DFT results

hexagonal KInO2 [P63/mmc, hexagonal], (11-20) plane strained biaxially by +1% | PBEsol (remark: without LO-TO splitting) | top zone-centre optical mode 489 cm⁻¹
orthorhombic CdZn5S6 [Pmm2, orthorhombic] | PBEsol | mean atomic volume 20.0 A^3/atom
rhombohedral Zn2SiGeSe6 [R3, rhombohedral], [0001] axis strained uniaxially by +0.75% | r²SCAN+D3(BJ) | computed lowest direct band-gap energy E_dir 0.717 eV
C2F6O3 [P-1], at 6 GPa | DD-RSH-CAM | computed lowest direct band-gap energy E_dir 12.59 eV
rhombohedral CaZrBi2 [R-3m, rhombohedral], [1-100] axis strained uniaxially by -2.4% | r2SCAN | unit-cell parameter c 22.61 Å | mass density 7.665 g cm⁻³ | mean NN distance 3.047 Å | shortest Bi–neighbor distance in the first coordination shell 2.999 Å | longest Bi bond length in the first coordination shell 3.203 Å | ⟨ε_⊥⟩ 0.755 %
trigonal TiPtS4 [P-3m1, trigonal] | optB88-vdW (remark: doubtful: the gap is so narrow that the bands may be crossed or inverted) | computed lowest direct band-gap energy E_dir 0.303 eV
CsClF6 [R-3] | HSE06 (remark: without LO-TO splitting) | top zone-centre optical mode 595 cm⁻¹
monoclinic Ba2LaZrO6 [C2/m, monoclinic], [010] axis strained uniaxially by -2.4% | optB86b-vdW | computed band gap 0.00 eV
Ag8CuNi [Cmmm], -1.5% biaxial strain in the (001) plane | PET-OMAD-S (machine-learned potential) (remark: without LO-TO splitting) | top zone-centre optical mode 215 cm⁻¹
cubic VPt2Ga [Fm-3m, cubic] | LDA | lowest ω_opt(Γ) (< 0 if imaginary) 38.00 cm⁻¹
rock-salt TiN [Fm-3m] | r2SCAN | mean atomic volume 9.5 A^3/atom [experiment: volume 9.51 Å³/atom (diffraction)]
BCT-ZnO | HSE06 | computed band gap 2.35 eV [experiment: ZnO (wurtzite, P63mc): band gap 3.37 eV]